| crystal | space group | system | theory | remark | optical dielectric constant | experimental value |
|---|---|---|---|---|---|---|
| Ba3MgNb2O9 | P-3m1 | - | r2SCAN | - | 4.49 | - |
| NaClO3 | P213 | - | PBEsol | - | 2.42 | electronic permittivity = 2.26 (square of refractive index, labelled sodium D line) |
| hübnerite (MnWO4) | - | r2SCAN-D4 optimized structure | HSE06 | on the structure from r²SCAN+D4 | 4.92 | electronic permittivity = 5.59 (monoclinic wolframite-type, single crystal, along a, 10 K, polarized infrared reflectivity) |
| 2H-MoSe2 | - | using the r2SCAN-rVV10 relaxed structure | r²SCAN+rVV10 with independent particles and HSE06's gap | - | 13.0 | electronic permittivity = 17.1 (2H, in the basal plane, infrared reflectivity) |
| chalcopyrite ZnSiP2 | - | - | r2SCAN | - | 9.49 | electronic permittivity = 9.68 (along c, 300 K, infrared reflectivity) |
| natisite-type Li2TiGeO5 | - | - | r²SCAN0 | - | 3.19 | - |
| rhombohedral B4C | R-3m | - | revPBE+D3 | - | 8.33 | - |
| Zn2Te3O8 | C2/c | - | PBE | - | 4.31 | - |
| Ba3ZnSb2O9 | P63/mmc | - | BLYP | - | 4.33 | - |
| CaWO4 | I41/a | - | HSE06 | - | 3.39 | electronic permittivity = 3.65 (scheelite, in the basal plane) |
| Eu2W3O12 | C2/c | on the r2SCAN structure | r²SCAN with independent particles and r²SCAN's gap | - | 5.26 | - |
| chalcopyrite CdSiAs2 | I-42d | - | LDA | - | 13.7 | electronic permittivity = 11.6 (in the basal plane) |
| layered perovskite La2Ti2O7 | P21 | - | PBEsol | - | 5.73 | - |
| CdCl2-type NiI2 | - | - | BLYP | it relaxed far from the starting structure | 4.33 | - |
| wurtzite CdSe | P63mc | - | B3LYP | - | 6.28 | electronic permittivity = 6 |
| columbite MnNb2O6 | - | - | BLYP | - | 6.68 | - |
| orthorhombic KClO4 | - | - | BLYP | - | 2.13 | - |
| wolframite-type MgWO4 | - | - | PBE0 | - | 3.87 | - |
| euclase (BeAlSiO4(OH)) | - | - | HSE06+D3 | - | 2.70 | - |
| ZrTe3O8 | Ia-3 | - | HSE06 | - | 3.96 | - |
| perovskite KMgF3 | Pm-3m | structure from r2SCAN relaxation | r²SCAN with independent particles and HSE06's gap | - | 1.99 | electronic permittivity = 1.85 (single crystal, infrared reflectivity at room temperature) |
| rock-salt RbF | Fm-3m | - | HSEsol | - | 2.03 | electronic permittivity = 1.96 |
| cadmoindite (CdIn2S4) | - | - | revPBE | - | 7.22 | electronic permittivity = 6.5 |
| Y3Ga5O12 garnet | - | - | r²SCANh | - | 3.68 | electronic permittivity = 3.72 (garnet) |
| bismuthinite (Bi2S3) | Pnma | using the r2SCAN-rVV10 relaxed structure | r²SCAN+rVV10 with independent particles and HSE06's gap | - | 11.7 | electronic permittivity = 10.9 (orthorhombic) |
| ceria (CeO2) | Fm-3m | - | BLYP | - | 7.97 | electronic permittivity = 5.31 (fluorite) |
| ReO3-type ScF3 | - | - | PBE+D3 | - | 2.23 | - |
| KTiO(AsO4) | Pna21 | - | BLYP | - | 3.68 | - |
| CaTe2O5 | P21/c | - | r2SCAN | - | 3.54 | - |
| scheelite-type SrMoO4 | - | - | PBE+D3 | - | 3.64 | - |
| BaSi2O5 | Pnma | - | B3LYP | - | 2.51 | - |
| AlSb | F-43m | on the r2SCAN+rVV10 structure | r²SCAN with spin-orbit coupling, by independent particles and with the shift to HSE06's gap | - | 9.95 | electronic permittivity = 10.24 (zincblende, from refractive index) |